DFT results

| formula | space group | case | theory | volume per atom [Å³/atom] | observed |
|---|---|---|---|---|---|
| lacunar spinel Mo$_{4}$AlS$_{8}$ | No. 216 | - | DFT (PBEsol) | 17.4 | volume = 17.65 Å³/atom (diffraction) |
| LaGdO$_{3}$ | No. 156 | - | DFT (r2SCAN) | 15.3 | - |
| zinc-blende AlP | - | - | DFT (PBE) | 20.9 | - |
| Ba$_{4}$Ti$_{3}$O$_{10}$ | No. 64 | uniaxially strained by -0.75% along [010] | SevenNet-l3i5 (machine-learned potential) | 14.3 | - |
| B$_{2}$NP | No. 187 | - | DFT (LDA) | 12.9 | - |
| fcc ScH$_{2}$ | - | biaxial ε$_{∥}$ = +2%, (001) plane | PET-OMAD-S (machine-learned potential) | 9.0 | unstrained ScH2 (Fm-3m): volume = 9.12 Å³/atom (diffraction) |
| Sc$_{5}$AlN$_{6}$ | No. 12 | biaxial ε$_{∥}$ = +1%, (001) plane | SevenNet-l3i5 (machine-learned potential) | 11.2 | - |
| RuPdNi2Ge4 | Pm | +1.5% biaxial strain in the (001) plane | DFT (PBEsol) | 14.4 | - |
| Zr$_{2}$Ge$_{2}$TeO | No. 99 | under 2.5 GPa pressure | DFT (PBE) | 18.5 | - |
| RuCo$_{6}$Ni | No. 6 | - | DFT (PBEsol) | 10.8 | - |
| ordered In$_{0.75}$Ga$_{0.25}$Se | No. 156 | uniaxially strained by -2.4% along [1$\bar{1}$00] | PET-OMat-S+D3(BJ) (machine-learned potential) | 27.9 | - |
| ScTaInC | No. 186 | - | DFT (PBEsol) | 16.3 | - |
| In$_{6}$Sb$_{5}$N | No. 157 | biaxial ε$_{∥}$ = -1.2%, (0001) plane | PET-OMAD-S (machine-learned potential) | 29.8 | - |
| LiI | Fm-3m | - | PET-OMAD-S (machine-learned potential) | 25.6 | volume = 27.00 Å³/atom (diffraction) |
| TiSi$_{3}$Ge$_{4}$ | No. 215 | - | DFT (PBE) | 23.2 | - |
| rhombohedral KNbO$_{3}$ | - | R3c starting geometry | MACE-MPA-0 (machine-learned potential) | 13.7 | KNbO3 (P4mm): volume = 12.98 Å³/atom (diffraction) |
| CrO2 | Pnma | no spin | DFT (PBEsol) | 9.7 | CrO2 (P42/mnm): volume = 9.50 Å³/atom (diffraction) |
| C2Si3 | Cm | -2.4% uniaxial strain along [100] | Tersoff (force field) | 11.8 | - |
| VZrSSe$_{3}$ | No. 156 | - | PBE+D3(BJ) | 20.9 | - |
| Cu$_{4}$In$_{3}$Sn | No. 25 | uniaxially strained by -2.4% along [001] | DFT (PBE) | 18.2 | - |
| Cd$_{3}$F$_{2}$Br$_{2}$Cl$_{2}$ | No. 69 | uniaxially strained by +2% along [010] | revPBE+D3 | 30.1 | - |
| TiTaSi$_{4}$ | No. 22 | - | DFT (PBEsol) | 14.1 | - |
| LaYAl$_{2}$O$_{6}$ | No. 44 | uniaxially strained by -3% along [001] | DFT (PBEsol) | 10.3 | - |
| rutile SnO$_{2}$ | - | under 5 GPa pressure | DFT (PBE) | 12.2 | SnO2 (P42/mnm) at ambient pressure: volume = 11.91 Å³/atom (diffraction) |